Computed values

When PtGaAl [P4/nmm] is calculated with r2SCAN meta-GGA, the volume is 17.2 A^3/atom.
When Li8O(SO4)3 [Fm-3c] is calculated with r2SCAN meta-GGA, the volume is 10.8 A^3/atom.
We ran r2SCAN+U on the sodium barium chromium fluoride NaBaCr₂F₉ [P2₁/c] and found that its volume is 13.1 A^3/atom. Experiment gives it a volume of 13.15 Å³/atom (diffraction).
We ran r2SCAN+rVV10 on ThZr₂Se₃S₃ [P31m] and found that its volume is 25.9 A^3/atom.
When the calcium gallium bromide CaGaBr₃ [R3̄c] is calculated with r2SCAN meta-GGA, the volume is 33.1 A^3/atom.
When Cu₅GaO₃S [P1̄] is calculated with r2SCAN+rVV10, the volume is 12.6 A^3/atom.
When Hf3MoAs6 [P4/nmm] is calculated with r2SCAN+rVV10, the volume is 18.2 A^3/atom.
We ran r2SCAN meta-GGA on the gallium nitride Ga₂N [P3m1] and found that its volume is 13.6 A^3/atom.
When Mg3AgSb3 [P3m1] is calculated with r2SCAN+rVV10, the volume is 25.4 A^3/atom.
When Zr₃GeO₈ [I4̄2m] is calculated with r2SCAN meta-GGA, the volume is 11.0 A^3/atom. When it is measured, the volume is 10.91 Å³/atom (diffraction).
We ran r2SCAN+U on the copper iron rhodium oxide Cu₅FeRh₆O₁₃ [P6̄m2] and found that its volume is 11.6 A^3/atom.
When Ga₂SiS₅ [C222₁] is calculated with r2SCAN+rVV10, the volume is 21.1 A^3/atom.
We ran r2SCAN+U on PtVO2 [C2/m] and found that its volume is 11.4 A^3/atom.
We ran r2SCAN+rVV10 on the zinc iron aluminum telluride ZnFeAl₂Te₆ [P1] and found that its volume is 28.5 A^3/atom.
When Cd3MnFe4Ga4S16 [P-42m] is calculated with r2SCAN meta-GGA, the volume is 22.1 A^3/atom.
When the titanium niobium antimonide Ti₃Nb₂Sb [Pmm2] is calculated with r2SCAN meta-GGA, the volume is 18.0 A^3/atom.
When Co₂BPSe₆ [P1] is calculated with r2SCAN+rVV10, the volume is 18.0 A^3/atom.
When the yttrium iron aluminum silicide Y₂Fe₄AlSi₃ [Amm2] is calculated with r2SCAN meta-GGA, the volume is 16.0 A^3/atom.
We ran r2SCAN meta-GGA on the uranium titanium carbide U₂TiC₂ [C2/m] and found that its volume is 13.8 A^3/atom.
When the yttrium bismuth cobalt selenide YBiCo₂Se₅ [P2₁/m] is calculated with r2SCAN+rVV10, the volume is 25.4 A^3/atom.
We ran DFT (PBEsol) on the strontium titanium vanadium nitride Sr₃Ti₂VN₆ [P2₁/m] and found that its volume is 13.9 A^3/atom.
We ran r2SCAN meta-GGA on intermetallic Cs₄AuSn₃ [I4̄] and found that its volume is 44.9 A^3/atom.
When FeSnAs [P21/m] is calculated with r2SCAN+rVV10, the volume is 18.4 A^3/atom.
When the strontium molybdenum oxide SrMo₂O₄ [I4₁/amd] is calculated with r2SCAN+U, the volume is 14.5 A^3/atom.
We ran r2SCAN meta-GGA on the barium nickel ruthenium telluride Ba₂NiRuTe₆ [P1̄] and found that its volume is 32.1 A^3/atom.
We ran HSE06 hybrid DFT on Ba₂NiSeO₆ [P6₃mc] and found that its volume is 13.2 A^3/atom.
When Cs5AuSn4 [R-3] is calculated with r2SCANh, the volume is 52.3 A^3/atom.
When the manganese tungsten oxide Mn₂WO₅ [P1] is calculated with r2SCAN+U, the volume is 11.6 A^3/atom.
We ran r2SCAN meta-GGA on LiSc2O3 [C2/m] and found that its volume is 10.3 A^3/atom.
We ran r2SCAN meta-GGA on K₂CuMn₂(SH)S₃ [Aem2] and found that its volume is 20.7 A^3/atom.
When GeSe₃S [Pna2₁] is calculated with r2SCAN+rVV10, the volume is 27.5 A^3/atom.
When TaWO4 [I41md] is calculated with r2SCAN meta-GGA, the volume is 11.4 A^3/atom.